DFT results

| Formula | Symmetry | Case | Functional | Remark | Result | experiment |
|---|---|---|---|---|---|---|
| Mo2Se6W | Cm, No. 8 | 1.5 GPa | M06-SX | - | calculated smallest direct gap 1.784 eV | - |
| CdZn3S3Se | P3m1 | - | PBEsol | - | elastic constant C13 44.57 GPa; elastic constant C33 129.1 GPa; elastic constant C44 22.97 GPa; Poisson's ratio (Hill average) 0.326; longitudinal speed of sound in a polycrystal 4.730 km/s; transverse speed of sound in a polycrystal 2.401 km/s | - |
| ordered Sc0.75Ga0.25N | Cmmm, No. 65 | (010) in-plane biaxial strain of -1% | PET-OMAD-S (machine-learned potential) | without LO-TO splitting | highest zone-center phonon 686 cm-1 | - |
| S2Se5Sn4Te | P3m1, No. 156 | - | rVV10 | without LO-TO splitting | highest zone-center phonon 278 cm-1 | - |
| HP-Bi2O3 | - | - | r²SCAN0+SOC | - | calculated smallest direct gap 3.704 eV | Bi2O3 (β, tetragonal, P-421c): band gap = 2.58 eV |
| CMo3N3Nb | P3m1, No. 156 | - | OFR2 | - | density of states within about 0.2 eV of the Fermi level 0.324 states/eV per atom | - |
| HfZnZr4 | P4/mmm, No. 123 | - | HISS+SOC | - | calculated band gap 0.00 eV | - |
| TiTaCu2 | P2/m | - | AM05 | - | density of states within about 0.2 eV of the Fermi level 0.752 states/eV per atom; mean Fermi velocity 3.991 10⁵ m/s | - |
| MnS2 | R-3m | +1.2% biaxial strain in the (0001) plane | PBEsol+DMFT | - | largest lasting moment of a d shell in the paramagnet 3.182 μB; largest instantaneous moment of a d shell 3.413 μB | - |
| As2NiSrV | I-4m2, No. 119 | - | HSE06 | - | density of states within about 0.2 eV of the Fermi level 0.182 states/eV per atom; spin polarisation near the Fermi level 35.66 %; largest spin moment on one atom 1.856 μB | - |
| AuGaScTi | P4mm, No. 99 | - | PBEsol | - | formation energy -0.57 eV/atom | - |
| CaPb3 | Pm-3m | - | r2SCAN | - | volume 29.8 Å³/atom | volume = 29.25 Å³/atom (diffraction) |
| I6NaRb2Rh | P-3m1, No. 164 | - | HSE06 | - | calculated band gap 2.17 eV | - |
| ScSiY | P4/nmm, No. 129 | - | HSE06 | without LO-TO splitting | highest zone-center phonon 277 cm-1 | - |
| SeZn | P3m1, No. 156 | with the lattice vectors of ZnS | r²SCAN+D3(BJ) | - | mean electronic relative permittivity 6.314; long-wavelength refractive index (mean over directions) 2.513; birefringence (extraordinary less ordinary index) 0.013 | unstrained SeZn (F-43m): electronic permittivity = 5.7, refractive index = 2.41 (infrared) |
| rhombohedral alite (Ca3O5Si) | - | (10-10) in-plane biaxial strain of -3.6% | DD-RSH-CAM | - | calculated smallest direct gap 6.627 eV | - |
| Ti3Cu4Ga2 | P-62m | - | optB88-vdW | - | calculated band gap 0.00 eV | - |
| HfO4Si | I41/amd, No. 141 | 20 GPa | PET-OMAD-S (machine-learned potential) | - | volume 9.9 Å³/atom | HfO4Si (I41/amd) at ambient pressure: volume = 10.73 Å³/atom (diffraction) |
| HgZn3Te3S | Cm | - | WC | - | electron effective mass 0.08 m_e | - |
| In2S2Te | I41md, No. 109 | - | LDA | doubtful | hole mass (harmonic mean over directions) 0.492 m_e | - |
| PbGe2Te3 | Cm | - | SevenNet-0 (machine-learned potential) | - | volume 31.0 Å³/atom | - |
| C2GeHf4Zn | P-6m2, No. 187 | - | PET-OMAD-S (machine-learned potential) | without LO-TO splitting | highest zone-center phonon 595 cm-1 | - |
| AuGaHf | F-43m, No. 216 | - | PET-OMat-S (machine-learned potential) | - | volume 20.5 Å³/atom | - |
| Cl3P | P-1, No. 2 | - | r²SCAN+rVV10 | - | volume 27.0 Å³/atom | - |